First-principles data

formula  space group  system  theory  remark  result  experimental value
BeICl  Pbam  -  r2SCAN+rVV10  -  density 3.15 g/cm³; energy above competing phases 37 meV/atom; cohesive energy 3.36 eV/atom  -
SrLiBr3  Cmcm  -  r2SCAN+rVV10  -  static dielectric constant 13.1  -
Na5C2N7  I4/mmm  -  r²SCAN  -  calculated least direct gap 3.29 eV  -
Al3Tc2Th  P6/mmm  -  GGA-PBE  -  spin polarisation of the current, negative for the minority spin 0.0 %  -
WKSe2  P-1  -  r²SCAN  -  net magnetic moment 0.00 μB per atom  -
Cd3MgLiP3  Cm  -  r²SCAN  -  density 4.49 g/cm³; energy above competing phases 10 meV/atom; cohesive energy 2.52 eV/atom  -
Tl2TiS3  Cmcm  -  HSE  -  calculated least direct gap 1.84 eV  -
Rh2SrB2  Fddd  -  r²SCAN  -  volume 15.1 Å³ per atom  volume 15.02 Å³/atom (diffraction)
Zr5Sb3As  P63/mcm  -  r²SCAN  -  volume 21.3 Å³ per atom  -
HfCuNaSe3  Cmcm  gap: HSE06, wavelength: 589, thickness: 500  r2SCAN with independent particles and HSE06's gap, at long wavelengths  -  long-wave refractive index by independent particles 2.91; long-wave birefringence by independent particles 0.461  -
Cu3PS4  I-42m  -  HSE  -  calculated least direct gap 2.28 eV  -
marcasite-type RuTe2  Pnnm  temperature: 300, grain: 50  Boltzmann equation in PET-MAD, on a structure that the potential relaxed and DFT didn't  -  share of the lattice thermal conductivity that is tunnelling between modes at 300 K by the Boltzmann equation in a learned potential 0.0 %; share of the heat-carrying phonons' scattering that is by four-phonon collisions at 300 K by the Boltzmann equation in a learned potential 6 %; free path beyond which half of the heat is carried at 300 K by the Boltzmann equation in a learned potential 54.3 nm; mean lattice thermal conductivity in grains of 50 nm at 300 K by the Boltzmann equation in a learned potential 8.65 W/(m K)  -
YP2O6F  I212121  -  r²SCAN  -  static dielectric constant 6.5  -
HgCaLi12  Fm-3c  -  r²SCAN  -  density 1.75 g/cm³; energy above competing phases 29 meV/atom; cohesive energy 1.60 eV/atom; states at Fermi level 0.46 per eV per atom  -
indium(I) tetrafluoroborate  R3m  -  r²SCAN  -  density 3.32 g/cm³; energy above competing phases 20 meV/atom; cohesive energy 4.72 eV/atom  -
RbKNa2Br4  R-3m  -  HSE  -  calculated least direct gap 5.43 eV  -
Ga2SrI4  Cmmm  -  DD-RSH-CAM with spin-orbit coupling  -  calculated excess of the least direct gap over the band gap by DD-RSH-CAM 0.13 eV  -
AlZnAg  Pnma  -  a learned potential, quasi-harmonic to first order, on a structure that the potential relaxed and DFT didn't  -  mean linear thermal expansion at 300 K by a learned potential 22.6 10⁻⁶/K; mean Grüneisen parameter at 300 K by a learned potential 2.39; thermal pressure coefficient at 300 K by a learned potential 5.96 MPa/K; thermal expansion along a at 300 K by a learned potential 14.0 10⁻⁶/K; thermal expansion along b at 300 K by a learned potential 36.6 10⁻⁶/K; thermal expansion along c at 300 K by a learned potential 17.2 10⁻⁶/K  -
bismuth(III) bromide  C2/m  -  r2SCAN+D4  -  density-of-states mass of the electrons 0.95 mₑ; electrons' least distance to the next band, among the states near their edge 0.58 eV; electron mass in the lightest direction 0.55 mₑ; electron mass in the heaviest direction 3.45 mₑ; electrons' distance to the next band at their edge 0.68 eV; density-of-states mass of the holes 3.91 mₑ  -
WAgNaO4  P21  -  r²SCAN  -  calculated band gap 2.39 eV  -
Lu2CBi  P63/mmc  -  r2SCAN+rVV10, from the Fermi surface  -  mean plasma frequency 4.46 eV  -
Zr3B4  Immm  -  r²SCAN  -  volume 12.1 Å³ per atom  -
ZnFe4B4  Immm  double counting: fixed, kelvin: 600  PBEsol+DMFT at 600 K with a fixed double counting  -  magnetic ions' share of the states at the poorer edge of the gap by DMFT, taken as 0 if there is no gap or a wide band sets it 0.0 %  -
Pt4Tc5B3  P3m1  -  LDA  -  depth of absorption at 30.4 nm by TDDFT 11.4 nm; depth of absorption at 58.4 nm by TDDFT 4.4 nm; reflectance at 30.4 nm by TDDFT 1.32 %; reflectance at 58.4 nm by TDDFT 32.3 %  -
Rh3SrB2  P6/mmm  -  r²SCAN  -  logarithmic mean energy of the phonons that couple in r2SCAN 26.3 meV; product of λ and the phonons' mean square energy in r2SCAN 233 meV²  -
In2TaBrF6  P-3  -  r2SCAN+rVV10 with independent particles and G0W0's gap  -  electronic permittivity by independent particles 3.31  -
KSbI4  C2/m  -  derived from a calculation of effective masses (r2SCAN on HSE06+D3's structure, without spin-orbit coupling)  -  mean hole mass within the layers in r2SCAN 0.72 mₑ  -
TiO2(B)  C2/m  -  vdW-DF3-opt2  -  density 3.70 g/cm³  density 3.73 g/cm³ (TiO2(B), monoclinic)
AlSrGe  P-6m2  -  r2SCAN, from the optical spectrum  -  plasma energy of the free electrons 4.05 eV  -
RbCl5  Cm  -  r²SCAN  -  electronic permittivity 3.07  -
LiBaBr3  Cmcm  -  r2SCAN+rVV10  without LO-TO splitting  highest zone-center phonon frequency 322 cm⁻¹  -
Na2As2SeS3  P1  -  r²SCAN  -  density 3.14 g/cm³; energy above competing phases 8 meV/atom; cohesive energy 3.11 eV/atom  -